compound, symmetry, system, method, result, experiment
B₂C₃Th₃, #10, -2% uniaxial strain along [001], r2SCAN, longest distance from Th to its first shell of neighbours 3.035 Å; mean transverse strain 0.394 %, -
B2 YZn, #221, at 2 GPa, PBE+SOC, density of states within about 0.2 eV of the Fermi level 1.125 states/eV per atom; mean Fermi velocity 2.975 10⁵ m/s, -
ordered Sn₀.₅Ge₀.₅N, #46, -2.25% biaxial strain in the (001) plane, r2SCAN, volume 13 Å³ per atom, -
2H beta-gallium monoselenide, -, +1.6% biaxial strain in the (0001) plane, PBE+D3(BJ), volume 25 Å³ per atom, unstrained GaSe (P63/mmc): volume = 24.24 Å³/atom (diffraction)
As₃GaIn₃P, #38, -, r2SCAN+D3(BJ)-ATM, shear modulus (Hill average) 33.78 GPa; Young's modulus (Hill average) 86.45 GPa; Poisson's ratio (Hill average) 0.280; Vickers hardness (empirical estimate) 5.101 GPa; longitudinal speed of sound in a polycrystal 4.546 km/s, -
GaAlSb2, P3m1, +1.5% uniaxial strain along [11-20], PBEsol, volume 29 Å³ per atom, -
disodium molybdate, #227, +0.5% uniaxial strain along [001], LAK, calculated smallest direct gap 4.848 eV, "unstrained Na2MoO4 (Fd-3m): optical gap = 4.57 eV (absorption edge from [F(R)hv]^2 plot, UV-Vis diffuse reflectance)"
NbO₅Ta, #25, +2% biaxial strain in the (001) plane, PBE, volume 13 Å³ per atom, -
fluorite-type PtAl2, Fm-3m, +1% biaxial strain in the (001) plane, MEAM (force field), volume 18 Å³ per atom, unstrained PtAl2 (Fm-3m): volume = 17.20 Å³/atom (diffraction)
tantalum monophosphide, #187, -1.5% biaxial strain in the (11-20) plane, r2SCAN+rVV10, density of states within about 0.2 eV of the Fermi level 0.142 states/eV per atom, -
AgLa₂Li₃, #166, -, PBEsol, lattice constant a 5.577 Å; lattice constant c 15.34 Å; density 4.900 g/cm³; mean distance to the nearest neighbour 2.988 Å, -
InNiPd₂, #216, -, PBEsol, lattice constant a 6.178 Å; density 10.88 g/cm³; mean distance to the nearest neighbour 2.675 Å; shortest distance from Pd to its first shell of neighbours 2.675 Å; longest distance from Pd to its first shell of neighbours 2.675 Å, -
AlNi₂O₆V, #146, -, r2SCAN, calculated band gap 0.6 eV, -
B1 zinc monoxide, -, -, r2SCAN, mean electron effective mass 0.22 electron masses, "ZnO (wurtzite, P63mc): electron mass = 0.24 m_e"
ordered Si₀.₁₂₅Ge₀.₈₇₅, #38, -1% uniaxial strain along [010], PBE, longest distance from Ge to its first shell of neighbours 2.494 Å, -
Be₃CdS₂Te₂, #160, -, PBEsol+D3(BJ), hole mass (harmonic mean over directions) 0.350 m_e, -